With PBEsol, we obtain for TlAlPAs in R3m (remark: doubtful: the gap is so narrow that the bands may be crossed or inverted) a theoretical Eg^dir of 0.145 eV.
With vdW-DF3-opt1, we obtain for PbGeSi3 in R3m (remark: doubtful: it includes the strain energy of another functional's geometry) a formation energy of 0.26 eV per atom.
Calculations on Cs3RbBr4 in Cmmm (under uniaxial strain of +2% in the [001] direction) with DD-RSH-CAM yield a theoretical Eg^dir of 7.570 eV.
Calculations on In4P2NSb in P3m1 with HSE06 (remark: without LO-TO splitting) yield a highest optical phonon frequency at Γ of 531 cm-1.
Calculations on Ir2PdGa3 in P4/mmm with vdW-DF-cx yield a DOS near EF (about ±0.4 eV) of 0.262 states/eV per atom.
With PET-OMAD-S (machine-learned potential), we obtain for GaIn3As4 in Pmn2_1 a volume of 26.8 Å3/atom.
Calculations on LaIrAl6 in P4/mmm with PBEsol yield a theoretical E_gap of 0.00 eV.
With HSE06, we obtain for KCu3O2 in P-3m1 (keeping the RbCu3O2 lattice) a theoretical Eg^dir of 2.749 eV.
Calculations on Ca6Se3O2 in C2/m (-0.5% (001) biaxial strain) with GW (G0W0 from HSE06) yield a theoretical Eg^dir of 1.779 eV.
Calculations on SiC in Imm2 (+3% (001) biaxial strain) with r2SCAN yield a volume of 11.8 Å3/atom. When unstrained SiC (R3m) is measured, the volume is 10.33 Å³/atom (diffraction).
Calculations on Na2SrPbI6 in R3 with r2SCAN yield a lowest optical-branch frequency at the BZ center (negative for an imaginary mode) of 33.64 cm-1, an average high-frequency dielectric constant of 3.807, a long-wavelength index of refraction (isotropic average) of 1.951 and a Δn (ne − no) of 0.004.
Calculations on InAl3AsSb3 in R3m (keeping the GaAl3AsSb3 lattice) with r2SCAN+SOC (remark: doubtful: the gap is so narrow that the bands may be crossed or inverted) yield a theoretical E_gap of 0.03 eV.
With LDA, we obtain for delta′-NbN (under uniaxial strain of +0.75% in the [1-100] direction) a DOS near EF (about ±0.2 eV) of 0.214 states/eV per atom, an avg. Fermi velocity vF of 4.659 10⁵ m/s, an E_strained − E_unstrained of 0.913 meV per atom and an applied uniaxial stress (σ > 0 for tension) of 3.824 GPa.
With optB86b-vdW, we obtain for PtNiSi in P4/nmm a DOS near EF (about ±0.2 eV) of 0.119 states/eV per atom.
Calculations on PtCu2Ga in P4/mmm with LDA (remark: doubtful: differences from other cells or methods may come from unequal k-meshes, smearings or other settings) yield a lowest optical-branch frequency at the BZ center (negative for an imaginary mode) of 120.1 cm-1.
Calculations on ZnGePSb in Cc with PET-OMat-S (machine-learned potential) yield a Debye temperature ΘD from the average sound velocity of 303.0 K.
Calculations on Ag2SbGaO4 in P-3m1 with r2SCAN (remark: without LO-TO splitting) yield a highest optical phonon frequency at Γ of 644 cm-1.
With HISS, we obtain for Au3Cu in Pm-3m (remark: without LO-TO splitting) a highest optical phonon frequency at Γ of 157 cm-1.
Calculations on MgZrO3 in R-3 with HSE06 yield a theoretical Eg^dir of 6.270 eV.
With LDA, we obtain for Mg2C3 in C2/m (under uniaxial strain of +3.6% in the [001] direction) a lowest optical-branch frequency at the BZ center (negative for an imaginary mode) of 232.5 cm-1.
With mBJ, we obtain for BaTa2O6 in P-31m a theoretical Eg^dir of 5.864 eV. In the lab, BaTa2O6 (tetragonal, P4/mbm) shows a band gap of 3.8 eV.
With SevenNet-l3i5 (machine-learned potential), we obtain for Ta4SiC2Sb in P-6m2 a formation energy of -0.47 eV per atom.
Calculations on Ni2GaAl in Fm-3m with PET-OMAD-S (machine-learned potential) yield a Hill shear modulus of 42.80 GPa, a Young's modulus E in the Hill approximation of 117.6 GPa, an elastic stiffness constant C11 of 168.2 GPa, an elastic stiffness constant C12 of 149.2 GPa, an elastic stiffness constant C44 of 101.6 GPa and a ν_VRH of 0.374.
With optB88-vdW, we obtain for VFeF6 in R-3 a magnetization M of 0.38 Bohr magnetons per atom.
With PET-MAD-S 1.6+D3(BJ) (machine-learned potential), we obtain for Hg3ZnTe4 in Pm (under uniaxial strain of -2.4% in the [100] direction) an E_strained − E_unstrained of 3.830 meV per atom and an applied uniaxial stress (σ > 0 for tension) of -1.543 GPa.
With PBEsol, we obtain for ScZnAlO4 in R3m a bulk modulus B of 185 GPa.
With PET-OMAD-S (machine-learned potential), we obtain for Ti3NbN4 in I4/mmm a formation energy of -1.77 eV per atom.
Calculations on TiAl in P4/mmm with OFR2 yield a DOS near EF (about ±0.2 eV) of 0.860 states/eV per atom.
Calculations on CrCu5 in Cmmm with r2SCAN yield a volume of 12.1 Å3/atom.
With DSH, we obtain for KNaSbH in P3m1 a theoretical E_gap of 2.01 eV.
With r2SCAN, we obtain for BaSr2Ga4O9 in R32 (remark: doubtful) a volume of 12.2 Å3/atom.
Calculations on CdMgSSe in R3m (+1.5% (0001) biaxial strain) with r2SCAN (remark: without LO-TO splitting) yield a highest optical phonon frequency at Γ of 360 cm-1.